At the r2SCAN+U level, Fe₂MoO₆ (space group I4₁md) shows an atomic volume of 10.8 Å³/atom.
At the r2SCAN+U+rVV10 level, MnFe₃In₂O₉ (space group Cmcm) shows an atomic volume of 11.4 Å³/atom.
At the DFT (r2SCAN) level, La₂NbO₅ (space group C2/m) shows an atomic volume of 15.6 Å³/atom.
At the DFT (r2SCAN) level, HfPtCu (space group Pnma) shows an atomic volume of 16.1 Å³/atom.
According to DFT (PBEsol), LuMnC₂ (space group P6₃/mmc) has an atomic volume of 10.8 Å³/atom.
In the lab, Sc2(SeO3)3 (P63/m) shows a volume of 15.68 Å³/atom (diffraction). At the r2SCAN+rVV10 level, Sc₂(SeO₃)₃ (space group P6₃/m) shows an atomic volume of 15.2 Å³/atom.
According to DFT (r2SCAN), FeRuPd₂Al₄ (space group P4/mmm) has an atomic volume of 13.3 Å³/atom.
According to r2SCAN+rVV10, CuSn₃As₅ (space group P-1) (NM calculation) has an atomic volume of 26.7 Å³/atom.
At the DFT (r2SCAN) level, MoNi4P (space group Pm) shows an atomic volume of 11.4 Å³/atom.
According to hybrid DFT (HSE06), Nb₂V₄O₉ (space group Cc) has an atomic volume of 10.8 Å³/atom.
Measurements on Ni(SCN)2 (C2/m) find a volume of 15.96 Å³/atom (2 K, diffraction). At the r2SCAN+rVV10 level, Ni(SCN)₂ (space group C2/m) shows an atomic volume of 15.6 Å³/atom.
At the r2SCAN+rVV10 level, CoCu₂As₄ (space group P2/c) (NM calculation) shows an atomic volume of 16.6 Å³/atom.
According to DFT (r2SCAN), Zr₅GaBi (space group C2/m) has an atomic volume of 22.4 Å³/atom.
According to DFT (r2SCAN), LiCd₃Co₄Mn₈S₁₆ (space group P-4m2) has an atomic volume of 21.0 Å³/atom.
At the DFT (r2SCAN) level, CuHfO₃ (space group P2₁) shows an atomic volume of 11.1 Å³/atom.
At the r2SCAN+rVV10 level, Hf₂TeO₆ (space group P-1) shows an atomic volume of 12.5 Å³/atom.
At the DFT (r2SCAN) level, MgBe₁₀C₄N₂ (space group R-3m) shows an atomic volume of 7.0 Å³/atom.
According to r2SCAN+U+rVV10, Ga₂TiO₄Se (space group C2/m) has an atomic volume of 15.6 Å³/atom.
At the DFT (r2SCAN) level, Ca₃La₂N₄ (space group Cm) shows an atomic volume of 19.3 Å³/atom.
At the DFT (r2SCAN) level, NbFe₂C₂ (space group P-3m1) shows an atomic volume of 10.1 Å³/atom.
According to DFT (r2SCAN), TiGeF₆ (space group P2₁3) has an atomic volume of 16.5 Å³/atom.
According to DFT (r2SCAN), Cu₂C (space group P2₁/m) has an atomic volume of 11.8 Å³/atom.
At the r2SCAN+rVV10 level, AgGeSb₂ (space group P2₁/m) shows an atomic volume of 25.9 Å³/atom.
Measurements on HfN (Fm-3m) find a volume of 11.53 Å³/atom (diffraction). At the DFT (r2SCAN) level, HfN (space group R-3m) shows an atomic volume of 11.6 Å³/atom.